Mn4ZrTa (F-43m); rev-vdW-DF2+SOC; magnetic moment 0.44 μB/atom
TbSH (P4/nmm); DFT (PBEsol); magnetic moment 2.00 μB/atom
RbCoF6 (R-3m), on the lattice of RbIrF6; r2SCAN meta-GGA; magnetic moment 0.25 μB/atom
Pd2PtFe3 (Cmmm); r2SCAN meta-GGA; magnetic moment 1.77 μB/atom
NiCo2PtGe2 (Pmm2); DFT (PBEsol); magnetic moment 0.23 μB/atom
VW3N4 (P3m1); MGGAC; magnetic moment 0.11 μB/atom
AlOsCl6 (R-3m), at the lattice parameters of OsTlCl6; HSE12; magnetic moment 0.12 μB/atom
L10 PtCo, uniaxial [001] strain of +1%; optB88-vdW; magnetic moment 1.10 μB/atom [measured: unstrained PtCo (P4/mmm): net moment = 1.2 μB/atom]
CuF3 (C2/m); PBE0; magnetic moment 0.50 μB/atom
Fe3As2 (P-3m1), at the lattice parameters of Ru3As2; DFT-LDA; magnetic moment 0.18 μB/atom
Ag4TiY (Cmmm), at the lattice parameters of YScAg4; HSE06 hybrid DFT; magnetic moment 0.20 μB/atom
RuLiF6 (P312); HSE06 hybrid DFT; magnetic moment 0.38 μB/atom